First-principles data

Q: What does HSE06 give for AgCu₂AsS₄ in I4̄2m?
A: The theoretical bandgap energy is 1.20 eV.

Q: What does r²SCAN give for KBaBiO₄ in I4mm?
A: The theoretical bandgap energy is 1.47 eV.

In experiments on Ni(OH)2 (P-3m1), the band gap is 3.5 eV (powder, UV-Vis diffuse reflectance edge).
Task: estimate the r²SCAN+U+rVV10 result for Ni(OH)2 in P-3m1.
Answer: theoretical bandgap energy 3.66 eV

Task: estimate the HSE06 result for half-Heusler TiPtGe in F4̄3m.
Answer: theoretical bandgap energy 1.63 eV